Computed values

## Pt2Sn2S7Se (P3m1, No. 156), -1.5% (0001) biaxial strain
HSE06@PBE results
remark: doubtful: the step to a band edge, which was taken from another method's bands, may not hold here
calculated lowest direct bandgap: 2.057 eV

## GeF2 (Pnma, No. 62)
HSE06@PBE results
calculated lowest direct bandgap: 5.369 eV

## Ba2ScTaO6 (Fm-3m), on the lattice of Ba2YTaO6
HSE06 hybrid DFT results
calculated lowest direct bandgap: 4.494 eV
experimental value: unstrained Ba2ScTaO6 (Fm-3m): band gap = 4.66 eV (powder, diffuse reflectance)

## ZnMgSeTe (Pmm2, No. 25)
HSE06 hybrid DFT results
calculated lowest direct bandgap: 2.230 eV

## TiHfSrBaO6 (Pmmm, No. 47), -1% uniaxial deformation along [001]
DFT (PBEsol) results
calculated lowest direct bandgap: 2.460 eV

## CdGe2Br6 (P-3m1)
HSE06@PBE results
calculated lowest direct bandgap: 3.044 eV

## InGa5P3As3 (Pm), -3% uniaxial strain along [100]
HSE06@PBE results
calculated lowest direct bandgap: 1.556 eV

## TaScSr2O6 (C2/c, No. 15), +1% (001) biaxial strain
PBE0 results
calculated lowest direct bandgap: 5.843 eV